{"compound": "B1 indium phosphide", "system": "(110) face, 3.9 Å film", "method": "rev-vdW-DF2", "work function [eV]": 4.84, "measured": "InP (F-43m): work function 4.65 eV ((110) face)"}
{"compound": "Sb4AsTe4Br", "system": "Mg substituting for Sb (site 4 of 4) in a sheet, 25% Mg", "method": "PBEsol", "lattice constant a [Å]": 4.084, "lattice constant b [Å]": 7.282, "height between the outermost atoms [Å]": 7.336, "mean distance from the doped site to its 6 nearest neighbours [Å]": 2.992, "change in area per atom [%]": -1.002}
{"compound": "MgSc2Al", "system": "(110) film, about 7 Å thick", "method": "PBE", "remark": "doubtful: the cell isn't fully relaxed", "calculated band gap [eV]": 0.00}
{"compound": "ordered Ga0.8Al0.2P0.4As0.6", "space_group": "R3m, no. 160", "method": "LDA", "hole mass (harmonic mean over directions) [m_e]": 0.155, "shear modulus (Hill average) [GPa]": 48.12, "Young's modulus (Hill average) [GPa]": 120.4, "elastic constant C11 [GPa]": 154.2, "elastic constant C12 [GPa]": 49.37}
{"compound": "Zr3SiO8", "space_group": "Cmmm, no. 65", "system": "point defect V_Zr^{0} (site 1 of 2), 24-atom cell, from the pure elements", "method": "SevenNet-0 (machine-learned potential)", "defect formation energy [eV]": 13.72}
{"compound": "A15 PtNb3", "space_group": "Pm-3n, no. 223", "method": "r2SCAN", "density of states within about 0.4 eV of the Fermi level [states/eV per atom]": 1.063}
{"compound": "ordered Zr0.5Ti0.5Si", "space_group": "Pmn21, no. 31", "system": "(100) face, 7.5 Å film", "method": "LDA", "work function [eV]": 3.98}
{"compound": "hexagonal graphite (carbon)", "system": "atomically thin sheet, 1 layer", "method": "optB88-vdW", "remark": "doubtful", "cleavage energy [J/m2]": 0.46}
{"compound": "InAlGa3Sb5", "space_group": "Pm", "method": "B3LYP", "remark": "doubtful: it includes the strain energy of another functional's geometry", "energy of mixing from InGa4Sb5 and InAl4Sb5 in the R3m structure [meV/atom]": -0.273}
{"compound": "Al2ZnNi", "space_group": "P21/m, no. 11", "system": "(100) face, 6.2 Å film", "method": "PBE", "density of states within about 0.2 eV of the Fermi level [states/eV per atom]": 0.457}
{"compound": "ordered Mo0.5W0.5STe", "system": "atomically thin sheet", "method": "Stillinger-Weber (force field)", "remark": "doubtful: the cell and its end members may not have kept one structure", "energy of mixing from WSTe and MoSTe as such sheets [meV/atom]": 0.076}
{"compound": "ZnHgBeTe3", "space_group": "Cm, no. 8", "system": "(010) face, 8.5 Å film", "method": "PBE+D3(BJ)", "ionization energy [eV]": 5.13}